Calculated properties

r2SCAN with HSE06 band edges run on Ca2ZnO3 in Cmc21, interstitial Zn, in the growth that favours it most (remark: further charges may be stable) finished: formation energy with Fermi level at valence band top (charge +1) = 0.22 eV
r²SCAN run on 4H-carborundum finished: refractive indices for light polarised (across c) = 2.561, refractive indices for light polarised (along c) = 2.611 [measured: refractive index 2.561 (4-layer polytype, in the basal plane, 300 K, Cauchy fit), refractive index 2.6041 (4-layer polytype, along c, 300 K, Cauchy fit)]
HSE06 run on Cs3Pb2CuCl9 in P-3m1 finished: sizes of the largest moments within atomic spheres (Cu) = 0.66 μB
r2SCAN+SOC run on KBaVF6 in P3m1 finished: magnetic anisotropy constant = -0.16 MJ/m³, magnetic anisotropy energy = -0.13 meV per magnetic atom
HSE06 run on K2SmBiSe4 in P2/m (remark: 4f levels left out) finished: calculated band gap with spin-orbit coupling = 2.00 eV, calculated least direct gap with spin-orbit coupling = 2.04 eV
r2SCAN+rVV10 run on CdGaSbS in R3m finished: rms displacement along one axis at 298 K (Cd) = 0.129 Å, rms displacement along one axis at 298 K (Ga) = 0.115 Å, rms displacement along one axis at 298 K (Sb) = 0.109 Å, rms displacement along one axis at 298 K (S) = 0.112 Å
r²SCAN run on Rb4PuO5 in I4/m finished: electron mass (along c) = 13 m_e
HSE06+SOC run on K2Zn(H2P2O7)2·2H2O in P-1, hole-type charge carriers (remark: The holes are so heavy that they may hop rather than move in bands, which the calculation assumes) finished: Seebeck coefficient at 600 K (doping 1e+18 per cm³) = 805 μV/K, Seebeck coefficient at 600 K (doping 1e+19 per cm³) = 606 μV/K, Seebeck coefficient at 600 K (doping 1e+20 per cm³) = 408 μV/K, Seebeck coefficient at 600 K (doping 1e+21 per cm³) = 210 μV/K
r²SCAN run on CoIr in I41/amd finished: quadrupole coupling size (Ir) = 48.8 MHz, highest NQR line (Ir) = 24.4 MHz
HSE06+SOC run on FeAl3 in P42/mnm, electrons finished: highest power factor over relaxation time (with a coefficient of at least 100 microvolt per K, 300 K) = 6.9 ×10¹⁰ W/(m K² s)
r2SCAN+SOC run on Mn2Cu2Al3 in Cmmm finished: orbital moments (spins along c, Mn) = 0.009 μB, orbital moments (spins along [1 −0.01 0], Mn) = 0.014 μB
r2SCAN with HSE06 band edges run on Al2Mo3O12 in Pbcn, interstitial Al finished: transition level above valence band (+2/+1) = 3.59 eV, transition level below conduction band (+2/+1) = 1.69 eV, transition level above valence band (+1/0) = 4.08 eV, transition level below conduction band (+1/0) = 1.20 eV
r²SCAN run on Zr2Au in C2/m finished: field gradient Vzz (Au) = -20.4 ×10²¹ V/m², field gradient's asymmetry (Au) = 0.68, quadrupole coupling size (Au) = 270 MHz, highest NQR line (Au) = 145 MHz
r²SCAN run on Fe5IrSi2 in P-4m2 finished: bulk modulus = 191 GPa
r2SCAN+D4 run on ZrCl3 (zirconium(III) chloride) in P63/mcm finished: energy of formation = -2.11 eV per atom [measured: ZrCl3 (phase not stated): formation enthalpy -719.6 kJ/mol]
r²SCAN run on Ni3PtGa4 in R3 finished: field gradient Vzz (Pt) = 1.61 ×10²¹ V/m², field gradient's asymmetry (Pt) = 0.00
r2SCAN+rVV10 with HSE06 band edges run on PbI2 on Bi2Te2Se finished: electron barrier from the lower sheet into the upper = 0.746 eV
r2SCAN with HSE06 band edges run on Ba2BiSbO6 in C2/m, Bi_Ba center, under the most favorable growth conditions for the defect (remark: further charges may be stable) finished: formation energy with Fermi level at valence band top (charge +1) = -0.39 eV
SCAN run on LiH (lithium hydride) in Fm-3m finished: isotropic shear modulus = 44.7 GPa, isotropic Young's modulus = 94.9 GPa, isotropic Poisson's ratio = 0.0621, elastic constant C11 = 83.6 GPa, elastic constant C12 = 12.4 GPa, elastic constant C13 = 12.4 GPa [measured: shear modulus 36 GPa (isotropic average of measured elastic constants), Young's modulus 77.6 GPa (polycrystal, 298 K, 7Li isotope, ultrasound), Poisson's ratio 0.106 (isotropic average of measured elastic constants), C11 67.2 GPa (B1, single crystal, 298 K), C12 14.76 GPa (single crystal, 298 K, natural Li isotopes, adiabatic)]
r2SCAN with HSE06 band edges run on alpha-Al2O3 in R-3c, V on Al's site, in the growth that favours it most finished: formation energy with Fermi level in mid gap = 0.56 eV
r2SCAN with HSE06 band edges run on α-Si3N4 in P31c, Nb on Si's site, site 6c at 0.08 0.51 0 finished: transition level above valence band (+1/0) = 3.07 eV, transition level below conduction band (+1/0) = 3.06 eV, transition level above valence band (0/-1) = 4.07 eV, transition level below conduction band (0/-1) = 2.07 eV, transition level above valence band (-1/-3) = 5.56 eV, transition level below conduction band (-1/-3) = 0.57 eV
r²SCAN run on Ca2Pd3AuSn4 in P-4m2 finished: quadrupole coupling size (Au) = 43.4 MHz, highest NQR line (Au) = 21.7 MHz
r2SCAN+SOC run on Ba2BN2F in Pnma, hole-type charge carriers finished: highest power factor over relaxation time (900 K) = 27 ×10¹⁰ W/(m K² s)
r2SCAN+U+rVV10 run on Fe2IrI8 in Cm finished: field gradient Vzz (Ir) = -1.17 ×10²¹ V/m², field gradient's asymmetry (Ir) = 0.95, quadrupole coupling size (Ir) = 23.1 MHz, highest NQR line (Ir) = 13.2 MHz
r2SCAN+rVV10 run on ScNb6Cl18 in R-3 finished: nearest neighbours (Nb–Cl) = 2.43 Å, nearest neighbours (Sc–Cl) = 2.50 Å
r²SCAN run on K2CoTe3O12 in R-3m finished: mean Bader basin volume (K) = 21.7 Å³, mean Bader basin volume (Co) = 6.6 Å³, mean Bader basin volume (Te) = 8.5 Å³, mean Bader basin volume (O) = 14.1 Å³
r2SCAN+SOC run on Li2Sn(OH)6 (lithium hexahydroxostannate) in P21/c, hole-type charge carriers (remark: The holes are so heavy that they may hop rather than move in bands, which the calculation assumes) finished: highest power factor over relaxation time (300 K) = 8.1 ×10¹⁰ W/(m K² s), highest power factor over relaxation time (900 K) = 10 ×10¹⁰ W/(m K² s)
r²SCAN run on Ir4Zn5 in I4/mmm finished: field gradient Vzz (Ir) = 6.76 ×10²¹ V/m², field gradient's asymmetry (Ir) = 0.24, quadrupole coupling size (Ir) = 133 MHz, highest NQR line (Ir) = 67.3 MHz
r²SCAN run on Mg2CoIrP2 in Ibam finished: field gradient Vzz (Ir) = -1.66 ×10²¹ V/m², field gradient's asymmetry (Ir) = 0.93, quadrupole coupling size (Ir) = 32.7 MHz, highest NQR line (Ir) = 18.6 MHz
HSE06+SOC run on GaPSb (Sb fraction 0.625)/InGaP (In fraction 0.6875), coherently strained to (001)-oriented GaAs (remark: the electron barrier from the first layer into the second and hole barrier from the first layer into the second missed their lab checks) finished: electron barrier from the first layer into the second = -0.211 eV
r²SCAN run on MgAu4Al3 in I4/mmm finished: field gradient Vzz (Au) = -2.24 ×10²¹ V/m², field gradient's asymmetry (Au) = 0.91
r2SCAN+SOC run on AgV2Te4 in I41/amd finished: orbital moments (spins along c, Te) = 0.008 μB, orbital moments (spins along a, Te) = 0.007 μB